| Compound | Symmetry | Case | experiment | Method | Remark | Result |
|---|---|---|---|---|---|---|
| BaNi2As2 (barium nickel arsenide) | C2/m | (001) surface plane, 7.8 Å film | - | DFT-PBEsol | - | density of states within about 0.2 eV of the Fermi level 0.601 states/eV per atom |
| 2H-tin disulfide | P-3m1 | isolated sheet, 2 layers | bulk SnS2 (CdI2 type (C6), P-3m1): smallest direct gap = 2.88 eV (direct transition, optical absorption) | HSE06@PBE | - | computed smallest direct gap 2.547 eV |
| CoP3 | Im-3 | Te substituting for P, 8.33% Te | - | DFT-PBE | - | lattice constant a 7.857 Å; mean distance from the doped site to its 4 nearest neighbours 2.467 Å; change in volume per atom 5.460 % |
| GaAlPSb | R3m | tin substituting for gallium, 1 in 7 | - | DFT-PBEsol | - | lattice constant a 4.091 Å; lattice constant c 20.68 Å; mean distance from the doped site to its 4 nearest neighbours 2.729 Å; change in volume per atom 1.405 % |
| α-quartz germanium dioxide(0001) slab | - | 5.7 Å film | - | DFT-PBE | doubtful: it includes the strain energy of another functional's geometry | surface energy 1.65 J/m2 |
| LiGaSe2 | I-42d | (110) surface, 4.2 Å film | - | HSE06@PBE | - | ionization energy 6.67 eV |
| Ta2VC3 (tantalum vanadium carbide) | Immm | - | - | DFT-PBEsol | - | energy of formation -0.58 eV/atom |
| omega-phase zirconium(0001) slab | - | 5.2 Å film | Zr (α (hcp), P63/mmc): mean surface energy = 1.9 J/m² | EAM (force field) | - | surface energy 1.68 J/m2 |
| HZO | P-4m2 | - | - | HSE06@PBE | - | computed widest gap near the Fermi level 6.256 eV; computed gap between filled and empty levels 6.256 eV |
| SiSn | P3m1 | cobalt substituting for silicon (next to 1 Si and 3 Sn), 1 in 12 | - | WC | - | density of states within about 0.4 eV of the Fermi level 0.311 states/eV per atom |
| Ge5Si2C5 | Pm | neutral silicon vacancy (3-fold site), 24-atom cell, from the pure elements | - | SCAN | doubtful: it includes the strain energy of another functional's geometry | defect formation energy 1.03 eV |
| B1 lead sulfide(110) slab | - | 10.6 Å film | PbS (Fm-3m): work function = 4.8 eV | DFT (LDA) | - | work function 4.42 eV |
| SiGe3(010) slab | Imm2 | 13.1 Å film, hydrogen-capped | - | DFT-PBEsol | - | distance between the film's outermost nuclei other than H 10.52 Å; shortest distance between two atoms other than H 2.387 Å |
| lutetium nickel borocarbide | I4/mmm | nitrogen substituting for boron, 25% N | - | DFT-PBEsol | - | lattice constant a 3.427 Å; lattice constant c 10.40 Å; mean distance from the doped site to its nearest neighbour 1.341 Å; change in volume per atom -0.885 % |
| Pb2HfSnO6 (lead hafnium tin oxide) | Amm2 | - | - | DFT-PBE | - | lattice constant a 4.168 Å; lattice constant b 8.288 Å; density 9.291 g/cm³; mean distance to the nearest neighbour 2.155 Å; mean distance from Sn to its 5 nearest neighbours 2.075 Å |
| RuNiGeSi(100) slab | P21 | 14.0 Å film | - | DFT-PBEsol | - | computed band gap 0.00 eV |
| In5GaPAs5 | P3m1 | neutral As vacancy (site 5 of 5), 36-atom cell, from the pure elements | - | DFT (LDA) | doubtful: it includes the strain energy of another functional's geometry | defect formation energy 2.67 eV |
| Ir-Ag-Cu-Al compound Ir2AgCu2Al5 | Cm | neutral copper vacancy (10-fold site), 30-atom cell, from the pure elements | - | DFT-PBE | - | defect formation energy 1.11 eV |
| Ca2CuO3 | Immm | - | volume = 12.56 Å³/atom (diffraction) | DFT-PBEsol | - | volume 12.3 Å³/atom |
| PtNiS2 (platinum nickel sulfide) | R3m | isolated sheet, 1 layer | - | rev-vdW-DF2 | - | energy of formation -0.23 eV/atom |
| chalcopyrite silver aluminum sulfide | I-42d | arsenic substituting for sulfur, 1 in 16 | - | PBE+D3 | - | net spin moment of the cell 1 μB; largest spin moment on one atom 0.441 μB |
| SnGeO4(100) slab | I-4m2 | 3.9 Å film | - | DFT-PBEsol | - | surface energy 0.75 J/m2 |
| sodium lanthanum sulfide(110) slab | I41/amd | 8.1 Å film | - | DFT-PBE | - | ionization energy 4.48 eV |
| Cu3TaSe3S | R3m | - | - | PET-OMAD-S+D3(BJ) (machine-learned potential) | - | volume 20.0 Å³/atom |
| Ge3SiO8 | C2 | Al substituting for Ge (site 2 of 2), 1 in 6 | - | PBEsol+D3(BJ) | doubtful: it includes the strain energy of another functional's geometry | substitution energy -0.65 eV |
| lutetium niobate(110) slab | I41/amd | 10.1 Å film | - | HSE06@PBE | - | computed band gap 5.78 eV |
| nickel germanide | - | thin (010)-oriented layer, about 10 Å thick, with Co for the outermost Ni | - | DFT (LDA) | doubtful | work function 4.94 eV |
| rhombohedral bismuth(0001) slab | - | 11.6 Å film | bulk Bi (R-3m): smallest direct gap = 0.01 eV (semimetal, gap at L point, approximate) | PBEsol+SOC | - | computed band gap 0.00 eV |
| dimanganese antimonide(100) slab | P4/nmm | 7.7 Å film | - | DFT-PBEsol | not the ground state | spin polarisation near the Fermi level -9.28 %; largest spin moment on one atom 3.181 μB |
| MoPt2-type VNi2(100) slab | - | 3.7 Å film | - | DFT-PBEsol | - | mean distance to the nearest neighbour 2.348 Å; distance between the film's outermost nuclei 2.362 Å; shortest distance between two atoms 2.196 Å |
| In3Al2P2As3 | Cm | - | - | DFT-r2SCAN | - | computed widest gap near the Fermi level 1.112 eV; computed gap between filled and empty levels 1.112 eV |
| hafnium titanate | Pnc2 | - | - | vdW-DF-cx | - | volume 11.2 Å³/atom |